Computed values

## Ba2Mg2Sb2O (space group I4/mmm)
GGA-PBEsol results
computed band gap: 0.00 eV

## PdTa (space group P4/nmm, No. 129), under uniaxial strain of +2% in the [100] direction, other dimensions fixed
LAK results
computed band gap: 0.00 eV

## HgScAu (space group P-62m)
DFT-LDA results
computed band gap: 0.00 eV

## gamma-Li$_3$PO$_4$, +1% (010) biaxial strain
HSE06 hybrid DFT results
computed band gap: 7.80 eV
expt.: unstrained Li3PO4 (γ, Pnma): band gap = 8.0 eV (single crystal)

## Sn$_2$PbSe$_3$ (space group Immm, No. 71)
optPBE-vdW results
computed band gap: 0.00 eV

## VS (space group Cmcm, No. 63)
HSE06 hybrid DFT results
computed band gap: 0.00 eV

## LaF$_2$I (space group R$\bar{3}$m, No. 166), -3% (0001) biaxial strain
HSE06+D3 results
computed band gap: 4.53 eV

## UCoAl (space group P-62m)
GGA-PBEsol results
computed band gap: 0.00 eV
expt.: band gap = 0 eV (ZrNiAl type, a metal, no gap)

## Rh$_2$TaMg (space group Fm$\bar{3}$m, No. 225)
DFT-LDA results
computed band gap: 0.00 eV

## Al$_4$Ni$_2$AgIr (space group I4mm, No. 107)
r2SCAN meta-GGA results
computed band gap: 0.00 eV

## FeLaSi (space group P4/nmm, No. 129), +1.5% (100) biaxial strain
optB88-vdW results
computed band gap: 0.00 eV

## ordered Ge$_{0.5}$Sn$_{0.5}$MoC (space group I$\bar{4}$m2, No. 119)
HSE06 hybrid DFT results
computed band gap: 0.00 eV

## stannite ZnCu$_2$GeSe$_4$ (space group I$\bar{4}$2m, No. 121), +0.75% (110) biaxial strain
PBE0-1/3 results
computed band gap: 2.16 eV
expt.: unstrained ZnCu2GeSe4 (tetragonal): band gap = 1.63 eV

## Cu2Sb-type AlMnGe (space group P4/nmm, No. 129), ε_[100] = +0.5%, uniaxial
HSE06 hybrid DFT results
computed band gap: 0.00 eV
expt.: unstrained AlMnGe (P4/nmm): band gap = 0 eV (metallic, no gap)

## Ge7S2SeTe4 (space group R3m)
vdW-DF-C09 results
computed band gap: 0.27 eV

## WNbTaHfSi$_2$ (space group Amm2, No. 38)
HSE06 hybrid DFT results
computed band gap: 0.00 eV

## ordered Zn$_{0.5}$Cd$_{0.5}$S$_{0.5}$Se$_{0.25}$Te$_{0.25}$ (space group C2, No. 5)
PBE0 results
computed band gap: 2.65 eV

## C4H12Ge (space group Pnma)
r2SCAN+D3(BJ) results
computed band gap: 6.02 eV

## BaZrSe3 (space group I4/mcm)
RS-DDH results
computed band gap: 1.10 eV

## K2NiF4-type Ca$_2$GeO$_4$ (space group I4/mmm, No. 139), ε$_{biax}$ = +1.5% in the (100) plane, all other strains zero
HSE06 hybrid DFT results
computed band gap: 4.78 eV

## TlTaO4 (space group P2/c)
vdW-DF3-opt2 results
computed band gap: 2.11 eV

## C$_{18}$Br$_6$ (space group Fdd2, No. 43)
r2SCAN+D3(BJ) results
computed band gap: 1.70 eV

## KHCl$_2$ (space group P2$_1$/m, No. 11)
DFT-LDA results
computed band gap: 5.04 eV

## ordered BaSe$_{0.4}$S$_{0.4}$Te$_{0.2}$ (space group Immm, No. 71)
M05 results
computed band gap: 3.78 eV

## GaV$_2$C (space group P6$_3$/mmc, No. 194)
HSE06 hybrid DFT results
computed band gap: 0.00 eV

## AlN (space group F-43m), at 6 GPa
DD-PBE0 results
computed band gap: 5.07 eV
expt.: AlN (zinc blende, F-43m) at ambient pressure: band gap = 5.34 eV (indirect)

## SnZn$_3$SeTe$_3$ (space group R3m, No. 160)
HSE06 hybrid DFT results
computed band gap: 0.00 eV

## ordered AuCNTe$_{0.5}$Se$_{0.5}$ (space group P3m1, No. 156)
SCAN0 results
computed band gap: 0.79 eV

## FePdOTe (space group Pmmn, No. 59), moments alternating up-down-up-down
HSE06 hybrid DFT results
computed band gap: 0.00 eV

## CoCu$_8$ (space group I4/mmm, No. 139)
r2SCAN meta-GGA results
computed band gap: 0.00 eV

## MoCo7 (space group P-6m2)
AM05 results
computed band gap: 0.00 eV

## Pb2ZrTiO6 (space group P4/mmm)
GW (G0W0 from r2SCAN) results
computed band gap: 2.82 eV